Computed values

* GaAl6As7 [R3m]: DFT-HSE06 calculated smallest direct gap 2.235 eV, hole mass (harmonic mean over directions) 0.258 m_e
* K2LiScI2Br4 [I4/m], -1.5% (110) biaxial strain: DFT-PBEsol calculated smallest direct gap 2.808 eV
* zinc sulphide [P63mc]: DFT-HSE06 calculated smallest direct gap 3.392 eV; vs measured: ZnS (cubic, F-43m): band gap 3.68 eV (298 K)
* Ba2CaS3 [Immm], lattice fixed to that of Ba2SrS3: PBEsol+SOC calculated smallest direct gap 2.230 eV
* Cd2SnSiP4 [I-4], +2.4% (110) biaxial strain: HISS+SOC calculated smallest direct gap 2.048 eV
* CdGa4P4Se [R3m], +3.6% shear, axes [1-100] and [11-20]: DFT-r2SCAN calculated smallest direct gap 1.552 eV
* SrOBr [C2/m], lattice fixed to that of CaOBr: ωB97X calculated smallest direct gap 10.07 eV
* Sr4PBiO [I4mm]: HSEsol calculated smallest direct gap 1.687 eV
* NaYIn2I6 [R3]: DFT-HSE06 calculated smallest direct gap 3.567 eV
* Al2NP [Pmn21], +2% biaxial strain in (001), no Poisson relaxation: r²SCANh calculated smallest direct gap 1.125 eV
* 2H-molybdenum ditelluride [P63/mmc], +4.5% shear, axes [1-100] and [0001]: evGW0@PBEsol calculated smallest direct gap 1.396 eV; vs measured: unstrained MoTe2 (P63/mmc): smallest direct gap 1.06 eV (spectroscopic ellipsometry)
* HgF2 [Fm-3m]: TM calculated smallest direct gap 1.033 eV
* BaMgBO3F [P-6]: r²SCAN0 calculated smallest direct gap 7.899 eV
* Li2GeS3 [Cc]: evGW0@r²SCAN calculated smallest direct gap 4.736 eV
* LiBiF6 [P312]: MVS calculated smallest direct gap 4.186 eV
* Mg2Hg2ZnSe5 [R3m]: DD-r²SCANH calculated smallest direct gap 1.428 eV
* fergusonite LaNbO4 [C2/c], +0.8% uniaxial strain along [001]: WC calculated smallest direct gap 3.928 eV; vs measured: LaNbO4 (C2/c): optical gap 4.35 eV (from a fit that allows for excitons, at an unstated temperature, by diffuse reflectance, on a powder)
* TiGeO4 [I41/a]: DFT (LDA) calculated smallest direct gap 2.628 eV
* LaNbS4 [I41/a]: DFT-HSE06 calculated smallest direct gap 2.132 eV
* In2Ga2AsP3 [P3m1], lattice fixed to that of In2Al2AsP3: DFT-HSE06 calculated smallest direct gap 0.853 eV
* In3As2Sb [P31m]: r²SCAN0 calculated smallest direct gap 0.882 eV
* Ga3AlSbAs3 [Pmm2]: DFT-HSE06 calculated smallest direct gap 1.058 eV, hole mass (harmonic mean over directions) 0.158 m_e
* Sc2InN3 [P-3m1]: DFT-HSE06 calculated smallest direct gap 3.329 eV
* silver aluminium sulfide [R-3m], +1% (0001) biaxial strain: DFT-HSE06 calculated smallest direct gap 3.337 eV; vs measured: unstrained AgAlS2 (I-42d): band gap 3.13 eV (single crystal, room-temperature gap)